DFT results

Crystal & Space group & Case & Method & Remark & Result & observed \\
\hline
NaSr$_2$O$_6$I & R$\bar{3}$ & - & LDA & without LO-TO splitting & maximum zone-center phonon frequency (no LO-TO splitting) 697 cm⁻¹ & NaSr2O6I (P21/c): highest zone-centre phonon = 722 cm⁻¹ (powder, Raman) \\
LuH$_2$Br & R$\bar{3}$m & - & HSE06+D3(BJ) & - & elastic modulus C$_{13}$ 9.31 GPa; elastic modulus C$_{33}$ 60.27 GPa; elastic modulus C$_{44}$ 12.90 GPa; isotropic Poisson ratio (VRH) 0.237 & - \\
AlInO$_2$ & I4mm & - & r2SCAN+D4 & doubtful & electron effective mass m* 0.29 m_0 & - \\
Ta$_2$Al & Fmmm & - & PET-MAD-S 1.6 (machine-learned potential) & - & average volume per atom 17 Å³ per atom & - \\
AgHg$_2$InS$_4$ & I$\bar{4}$2m & +2% axial strain in the [001] direction & PET-MAD-S 1.6 (machine-learned potential) & without LO-TO splitting & maximum zone-center phonon frequency (no LO-TO splitting) 297 cm⁻¹ & - \\
Ti4IrCu & P4/mmm & - & HSE06 & - & electronic density of states near the Fermi level (within about 0.2 eV) 0.385 states/eV per atom; Hill shear modulus 81.79 GPa; aggregate Young's modulus Y (VRH) 209.6 GPa; elastic modulus C$_{11}$ 295.1 GPa; elastic modulus C$_{12}$ 94.73 GPa; elastic modulus C$_{13}$ 121.9 GPa & - \\
Ga$_3$AlN$_4$ & P$\bar{4}$3m & (001) plane strained biaxially by +2.4% & PET-OMat-S (machine-learned potential) & - & strain energy 10.48 meV/atom; average in-plane normal stress (+ tensile, − compressive) 5.978 GPa & - \\
InGa$_3$Al$_2$As$_6$ & Pmm2 & - & r²SCAN & - & theoretical density 4.833 g/cm³; mean distance to the closest neighbouring atom 2.468 Å; lattice parameter a 4.061 Å; b-axis lattice constant 12.20 Å; unit cell dimension c 5.740 Å; As-site bond length averaged over the 4 nearest neighbours 2.489 Å & - \\